DFT results

In₃Ir₂TiZr₂ (space group Amm2, #38) | PET-OMat-S (machine-learned potential) | lowest Γ-point phonon frequency excluding acoustic modes (imaginary reported as negative): 73.53 1/cm
AlLaPtSi₂ (space group I4mm, #107) | HSE | D(E) averaged from about 0.2 eV below to about 0.2 eV above EF: 0.274 states/eV per atom
Mg₂S₃SeZn₂ (space group P3m1, #156), using the Cd₂Zn₂S₃Se cell parameters | HSE | calculated minimum direct band gap: 2.975 eV
Ag₅InSr (space group I-4m2, #119) | MS-B86bl (remark: doubtful: it includes the strain energy of another functional's geometry) | heat of formation: -0.21 eV/atom
BaCaSr₃Te₅ (space group Cm, #8) | GGA-PBEsol | average distance from Ca to its 6 nearest neighbors: 3.220 angstrom | average distance from Sr to its 6 nearest neighbors: 3.309 angstrom
LaMg₄Y (space group F-43m, #216) | r²SCAN | electrical resistivity at 300 K: 67.5 μΩ-cm
LuO (space group P63/mmc), on the lattice of ScO | LAK | D(E) averaged from about 0.2 eV below to about 0.2 eV above EF: 0.273 states/eV per atom
B₂CdO₆Pb (space group R-3, #148), +2.4% (10-10) biaxial strain | GGA-PBEsol | εs: 12.5
AuLa₂LiO₂Te₂ (space group P-4m2, #115), -0.75% (001) biaxial strain | GGA-PBEsol (remark: doubtful) | εs: 20.1
Ni2Au (space group I4/mmm) | r²SCAN (remark: without LO-TO splitting) | highest Γ-point phonon frequency: 257 1/cm
ordered Mg₀.₅Zn₀.₅O (space group I4₁/amd, #141), (001) biaxial strain, ε∥ = -2.25%, ε⊥ = 0 | HSE | calculated minimum direct band gap: 5.188 eV [experiment: Mg0.5Zn0.5O (alloy, P63mc): band gap = 4.5 eV (film)]
GeNbNi (space group P6₃mc, #186) | WC | D(E) averaged from about 0.2 eV below to about 0.2 eV above EF: 0.613 states/eV per atom